First-principles data

Calculations on AgCuZnAl (#99) with DFT (LDA) (remark: doubtful: it includes the strain energy of another functional's geometry) yield an E_form of -0.1 eV per atom.

With DFT-r2SCAN, we obtain for Zr3Si3N8 (#166) an E_form of -1.1 eV per atom.

With SCAN, we obtain for BaAl2Se4 (#87) (remark: doubtful: it includes the strain energy of another functional's geometry) an E_form of -1.4 eV per atom.

With DFT-r2SCAN, we obtain for Ta2MnRu (#225) an E_form of -0.2 eV per atom.

Calculations on In2Al2N3As (#5) with DFT-PBEsol yield an E_form of -0.5 eV per atom.

With rVV10, we obtain for Co2CrSe4 (P-42m) an E_form of -0.2 eV per atom.

Calculations on Hf3Si (#221) with DFT-PBEsol yield an E_form of -0.3 eV per atom.

Calculations on Ca2Cu (#139) with DFT-r2SCAN yield an E_form of 0.0 eV per atom.

With DFT-r2SCAN, we obtain for V3TiC4 (#65) an E_form of -0.7 eV per atom.

Calculations on Pd3In (#25) with PET-OMAD-S (machine-learned potential) yield an E_form of -0.4 eV per atom. As measured, Pd3In (I4/mmm) has a formation enthalpy of -212.6 kJ/mol (powder, 320 K, liquid-tin solution calorimetry).

With SevenNet-0 (machine-learned potential), we obtain for Zn3Ga3Si2TaO14 (#150) an E_form of -2.1 eV per atom.

With SCAN+rVV10, we obtain for SrPtTe (I41md) an E_form of -1.2 eV per atom.